At the GGA-PBEsol level, rock salt caesium fluoride (space group Fm-3m) shows a density ρ of 4.804 g/cm^3, a mean NN distance of 2.972 Å, a lattice parameter a of 5.944 Å and a mean distance between the cesium site and the 6 closest atoms of 2.972 Å. Experimentally, it has a density of 4.64 g/cm³ (single crystal) and a = 6.01 Å (rock-salt, 298 K). According to r²SCAN, D022 tantalum trialuminide has a density of states within about 0.4 eV of the Fermi energy of 0.161 states/eV per atom. At the DFT-LDA level, HfAl2 (space group P6/mmm) (remark: doubtful) shows a density of states within about 0.2 eV of the Fermi energy of 0.472 states/eV per atom. According to BLYP, SrMg2Bi2 (space group P-3m1) has a V/N of 34.1 Å³ per atom. According to GW (G₀W₀@PBE), diamond (carbon) has a calculated energy band gap of 5.50 eV. As measured, it has a band gap of 5.5 eV (diamond, bulk). According to DFT-LDA, Ga4P3As (space group P-4m2) (remark: doubtful: it includes the strain energy of another functional's geometry) has a heat of formation of -0.38 eV per atom. At the SCAN level, A15 Nb3Ga shows a V/N of 17.0 Å³ per atom. Experimentally, Nb3Ga (Pm-3n) has a volume of 17.21 Å³/atom (diffraction). At the MACE-MPA-0 (machine-learned potential) level, TiVC2 (space group P4/mmm) shows an elastic modulus C44 of 156.7 GPa, a Poisson's ratio νH in the Hill approximation of 0.242, a longitudinal sound velocity vl (polycrystalline) of 10.34 km s⁻¹, a S-wave velocity of the polycrystalline material of 6.028 km s⁻¹ and a Debye temperature derived from elastic moduli of 940.5 K.